optB86b-vdW predicts that Al₃N₂P (P3m1) (on the lattice of Ga3N2P) has a near-Fermi-level density of states (DOS, window half-width ≈ 0.4 eV) of 0.059 states/eV per atom.
SevenNet-l3i5 (machine-learned potential) predicts that W₄CrN₅ (I4/m) (at 3 GPa) has a volume of 10 Å³ per atom.
DFT (PBE) gives BaAl2ZrO6 (R32) (at 6 GPa) a volume change of -3.505 %.
MACE-MPA-0+D3(BJ) (machine-learned potential) gives wurtzite AlAs (P6₃mc) (+3% biaxial strain in the (0001) plane) a total energy per atom referenced to zero strain of 20.87 meV/atom and an average in-plane stress (σxx + σyy)/2 (tensile > 0) of 4.696 GPa.
SevenNet-l3i5 (machine-learned potential) gives GdGaO₃ (R3c) a C44 of 57.51 GPa.
DFT (r2SCAN) predicts that Hf₂Zr₂NbC₃N₂ (Imm2) (-1.5% biaxial strain in the (100) plane) has a maximum first-shell bond length around nitrogen of 2.337 Å and a strain component in the direction normal to (100) of 0.860 %.
SevenNet-0 (machine-learned potential) predicts that CaMgFeH₆ (F4̄3m) (+1.5% biaxial strain in the (110) plane, other dimensions held) (remark: without LO-TO splitting) has an ω_max(Γ) of 2014 cm-1.
DFT (LDA) predicts that a sheet of VSSe (remark: doubtful) has a near-Fermi-level density of states (DOS, window half-width ≈ 0.2 eV) of 0.828 states/eV per atom and a max. atomic spin moment ms of 0.149 μB.
SevenNet-l3i5 (machine-learned potential) gives Ga₅AlN₆ (Cm) a volume of 12 Å³ per atom.
SevenNet-0 (machine-learned potential) predicts that Sc₇AlN₈ (C2/m) (+2.4% uniaxial strain along [100]) has a total energy per atom referenced to zero strain of 4.025 meV/atom and a σ_uniaxial (tensile > 0) of 4.655 GPa.
optB88-vdW predicts that ScNbPTe₂ (R3m) has a near-Fermi-level density of states (DOS, window half-width ≈ 0.2 eV) of 0.702 states/eV per atom.
DFT (LDA) predicts that Li₂MgPb (Fm3̄m) (remark: without LO-TO splitting) has an ω_max(Γ) of 343 cm-1.
DFT (r2SCAN) predicts that BaSr₂Ti₃O₉ (P3̄m1) (+0.5% biaxial strain in the (0001) plane) (remark: doubtful) has a directionally averaged hole effective mass (harmonic mean) of 1.173 m₀.
PBE0@PBE predicts that Li₂TaNbS₆ (R3) has a theoretical minimum direct band gap of 2.412 eV.
revPBE gives Al₃SbAs₂ (Imm2) a volume of 26 Å³ per atom.
SCAN gives HfTiCSi (Pmn2₁) (+1.2% biaxial strain in the (001) plane) a near-Fermi-level density of states (DOS, window half-width ≈ 0.2 eV) of 0.458 states/eV per atom, a total energy per atom referenced to zero strain of 4.549 meV/atom and an average in-plane stress (σxx + σyy)/2 (tensile > 0) of 4.241 GPa.
DFT (PBE) gives C (P43212) (remark: doubtful: it includes the strain energy of another functional's geometry) a ΔE (vs. R3̄ phase) of 68.37 meV/atom.
PET-OMAD-S (machine-learned potential) gives TaNbC₂ (P6̄) a K0 of 266 GPa.
DFT (PBEsol) gives CoFe (Pm3̄m) (+2% uniaxial strain along [111]) a volume of 11 Å³ per atom. In experiments on unstrained CoFe (Pm-3m), the volume is 11.66 Å³/atom (diffraction).
PBE+D3(BJ)-ATM predicts that In₂GaAlSe₆ (P6̄m2) has a Hill-averaged shear modulus GH of 19.12 GPa, a Hill Young's modulus EH of 51.98 GPa, a C11 of 83.73 GPa, a C12 of 66.90 GPa, a C13 of 34.16 GPa and a C33 of 117.3 GPa.
DFT (LDA) gives Li₆O₂ClBr (P4/mmm) (-1% biaxial strain in the (001) plane) (remark: doubtful) a directionally averaged hole effective mass (harmonic mean) of 1.052 m₀.
MEAM (force field) predicts that Pt₇Ni (P2/m) (-2% biaxial strain in the (001) plane) has a volume of 14 Å³ per atom.
DFT (r2SCAN) gives Na2PdC2 (P-3m1) (at 2.5 GPa) a cell length a of 4.309 Å, a c-axis lattice parameter of 5.226 Å, a mass density of 3.486 g/cc, an average nearest-neighbor distance of 1.915 Å, a smallest first-neighbour distance of sodium of 2.538 Å and a maximum first-shell bond length around sodium of 2.538 Å. Experimentally, Na2PdC2 (P-3m1) at ambient pressure has a = 4.464 Å (powder diffraction).
DFT (PBEsol) predicts that B1 LaS (+2% biaxial strain in the (001) plane) has a near-Fermi-level density of states (DOS, window half-width ≈ 0.2 eV) of 0.616 states/eV per atom and a ⟨vF⟩ of 6.492 10⁵ m/s.